Compound  Symmetry  Case  Method  Remark  Result  measured
Sc2ZrAs2S2  Pmmm  +3% biaxial strain in the (010) plane, other dimensions held  PBEsol  -  mean distance to the nearest neighbour 2.639 Å; shortest distance from As to its first shell of neighbours 2.636 Å; longest distance from As to its first shell of neighbours 2.730 Å  -
RuCoNi2Al4  R-3m  +1.6% biaxial strain in the (0001) plane, other dimensions held  LDA  -  magnetic moment 0.0 μB per atom  -
KMgAs  P4/nmm  -  r²SCAN  -  density 2.865 g/cm³; mean distance to the nearest neighbour 2.962 Å; lattice constant a 4.547 Å; lattice constant c 7.755 Å; mean distance from the As site to its 4 nearest neighbours 2.709 Å  a = 4.546, c = 7.716 Å
diamond-cubic Ge  Fd-3m  at 2.5 GPa  PBEsol  doubtful: it includes the strain energy of another functional's geometry  enthalpy relative to the R-3 structure -71.52 meV/atom  -
ErNiSi4  Pbam  -  PBE  -  lattice constant a 7.148 Å; lattice constant b 16.24 Å; lattice constant c 3.605 Å  -
YAlN2  I41/amd  -  LAK  -  hole mass (harmonic mean over directions) 0.462 m_e  -
BaLaC12  P4/mmm  -  rev-vdW-DF2  -  density 3.340 g/cm³; mean distance to the nearest neighbour 1.566 Å; lattice constant a 4.384 Å; lattice constant c 10.87 Å; mean distance from the Ba site to its 16 nearest neighbours 3.049 Å  -
CoIr2Si6  P-3m1  -  PBE  -  volume 15 Å³ per atom  -
6H-SiC  P63mc  started as P63mc (form 2)  PBE+D3(BJ)  -  volume 10 Å³ per atom  volume 10.36 Å³/atom (6-layer polytype, diffraction)
CdIn2Te4  I-4  on the lattice of CdGa2Te4  rSCAN  -  electron effective mass 0.18 electron masses  unstrained CdIn2Te4 (I-4): electron mass 0.15 m_e (approximate, thermoelectric power)
NiGe  Pm-3m  -  PBE  -  density of states within about 0.2 eV of the Fermi level 0.525 states/eV per atom; mean Fermi velocity 6.337 10⁵ m/s; shear modulus (Hill average) 12.12 GPa; Young's modulus (Hill average) 35.32 GPa; elastic constant C11 159.6 GPa; elastic constant C12 124.6 GPa  -
B20 MnSi  P213  -  revPBE  -  magnetic moment 0.5 μB per atom  saturation moment per atom 0.2 μB (cubic B20, single crystal, SQUID magnetometry)
Bi2Sb2P3I3  Cm  +1% biaxial strain in the (001) plane  PBE+D3(BJ)  -  lattice constant a 22.01 Å; lattice constant b 3.928 Å; lattice constant c 7.129 Å; density 6.166 g/cm³; mean distance to the nearest neighbour 2.717 Å; shortest distance from Bi to its first shell of neighbours 2.645 Å  -
Al5P3As2  R3m  +1.5% biaxial strain in the (0001) plane  PBEsol  -  volume 22 Å³ per atom  -
ScGaN2  P4/mmm  on the lattice of ScInN2  PBEsol  doubtful  density of states within about 0.2 eV of the Fermi level 0.065 states/eV per atom  -
In2TeS  Fmmm  -  PET-MAD-S 1.6 (machine-learned potential)  without LO-TO splitting  highest zone-center phonon 309 cm⁻¹  -
B2 AlCo  -  -  EAM (force field)  -  volume 13 Å³ per atom  -
Mg4Zn3O7  R3m  -  WC  -  calculated band gap 2.3 eV  -
PdNi2  P63/mmc  -  MEAM (force field)  -  lowest optical phonon at the zone centre (negative if imaginary) 93.37 cm⁻¹  -
ScGaGeSiO7  P1  -2% biaxial strain in the (001) plane  r2SCAN+D3(BJ)-ATM  -  mean electronic relative permittivity 3.461; long-wavelength refractive index (mean over directions) 1.860  -
CsHg4As3  P4/mmm  -  PET-MAD-S 1.6 (machine-learned potential)  doubtful: it relaxed to a cell whose proportions differ from the given one's by over 8%  bulk modulus 24 GPa  -
InGaAl2N4  Cm  +0.8% biaxial strain in the (001) plane  PBE  -  longest distance from Al to its first shell of neighbours 1.989 Å; strain normal to the (001) plane -0.610 %  -
Mg2Cd3Sn3O8  C2  -  PBEsol  -  hole mass (harmonic mean over directions) 0.732 m_e  -
Ca2SnPCl3  P4/mmm  -  PET-MAD-S 1.6 (machine-learned potential)  -  elastic constant C44 11.48 GPa  -
Mn2Ni  I4/mmm  -  PET-OMat-S (machine-learned potential)  not the ground state  elastic constant C44 88.80 GPa; Poisson's ratio (Hill average) 0.281; longitudinal speed of sound in a polycrystal 4.790 km/s; transverse speed of sound in a polycrystal 2.644 km/s; elastic Debye temperature 390.6 K  -
TaNbMn4  F-43m  -  SevenNet-0 (machine-learned potential)  -  volume 13 Å³ per atom  -
HfSiO4  F-43m  -  SevenNet-l3i5 (machine-learned potential)  without LO-TO splitting  highest zone-center phonon 1053 cm⁻¹  HfSiO4 (I41/amd): highest zone-centre phonon 1022 cm⁻¹ (powder, Raman spectroscopy)
Pb2RuTaO6  P4/mmm  +2% uniaxial strain along [001]  PBEsol  -  lattice constant a 3.987 Å; lattice constant c 8.116 Å; density 10.20 g/cm³; mean distance to the nearest neighbour 2.128 Å; shortest distance from O to its first shell of neighbours 1.993 Å; longest distance from O to its first shell of neighbours 2.063 Å  -
ZrSn3S8  R-3m  +1.5% biaxial strain in the (0001) plane  r²SCAN  -  lowest optical phonon at the zone centre (negative if imaginary) 26.05 cm⁻¹  -
WMoN2  P3m1  at 2 GPa  PBEsol  -  calculated band gap 0.0 eV  -
Li2InSb  P4/mmm  +0.8% biaxial strain in the (001) plane  SCAN  -  density of states within about 0.2 eV of the Fermi level 0.275 states/eV per atom; mean Fermi velocity 10.84 10⁵ m/s  -
Nb3Mo2N5  C2/m  -  LDA  -  density of states within about 0.2 eV of the Fermi level 0.497 states/eV per atom  -